## CsPbI3 (Pm-3m), on the lattice of CsPbBr3
LDA results
bulk modulus: 46 GPa
lab value: unstrained CsPbI3 (orthorhombic Pnma): bulk modulus = 27.7 GPa (298 K, synchrotron XRD)

## trigonal ordered GaSe0.75S0.25 (P3m1), biaxially strained by -3% in the (0001) plane
r2SCAN+D3(BJ) results
hole effective mass (harmonic mean over directions): 0.410 m_e
energy relative to the unstrained structure: 19.35 meV/atom
mean in-plane stress σ∥ (positive = tensile): -4.494 GPa

## trigonal ordered In0.75Ga0.25Se (P3m1), ε_[0001] = -0.5%, uniaxial
PBE+D3 results
electron effective mass: 0.07 m_e

## hexagonal Fe4MnNb (P-6m2)
PBE results
mean density of states in a window of roughly ±0.4 eV centred on EF: 1.043 states/eV per atom
DOS spin polarization near EF: 2.48 %
largest single-site spin moment (m_max): 3.247 Bohr magnetons

## cubic Pt4LaGd (F-43m)
PBEsol results
volume: 18.9 Å³ per atom

## hexagonal BP (P-6m2), (0001)-plane biaxial strain: +2%, cell clamped out of plane
rev-vdW-DF2 results
remark: without LO-TO splitting
maximum zone-center phonon frequency (no LO-TO splitting): 895 1/cm
lab value: unstrained BP (zinc blende, F-43m): highest zone-centre phonon = 794 cm⁻¹ (300 K, Raman scattering)

## BaSrRu2O6 (Amm2), -1.5% biaxial strain in the (100) plane
MACE-MPA-0 (machine-learned potential) results
volume: 13.0 Å³ per atom

## NbTaMo2 (Fm-3m), -2% biaxial strain in the (001) plane
PBEsol results
calculated electronic band gap: 0.00 eV

## cubic ZrBaO3
PBEsol results
Hill shear modulus: 98.52 GPa
E_VRH: 246.2 GPa
C11: 323.5 GPa
C12: 84.04 GPa
C44: 86.46 GPa
lab value: shear modulus = 103 GPa (cubic perovskite), Young's modulus = 243 GPa

## hexagonal MgS (P6_3mc), biaxially strained by -3% in the (0001) plane
PBEsol results
electron effective mass: 0.25 m_e

## rhombohedral CdCs2Te2O6 (R-3m)
PBEsol results
remark: doubtful
hole effective mass (harmonic mean over directions): 1.905 m_e

## monoclinic Na6S2HCl (C2)
PBEsol results
calculated direct band gap: 2.652 eV

## Ba4ZnCdSn2 (R-3m)
r2SCAN results
remark: doubtful: the gap is so narrow that the bands may be crossed or inverted
calculated direct band gap: 0.175 eV

## monoclinic Pb2Ge2Se2TeS (Pm)
optB88-vdW results
calculated direct band gap: 0.537 eV

## cubic AlCoMoTi (F-43m)
PBE results
magnetic moment per atom: 0.73 μ_B/atom

## orthorhombic Ru2P (Pnma), biaxially strained by -0.5% in the (001) plane
PBEsol results
longest Ru–X distance (X = first-shell neighbor): 2.463 angstrom
ε⊥ (normal to the (001) plane): 0.594 %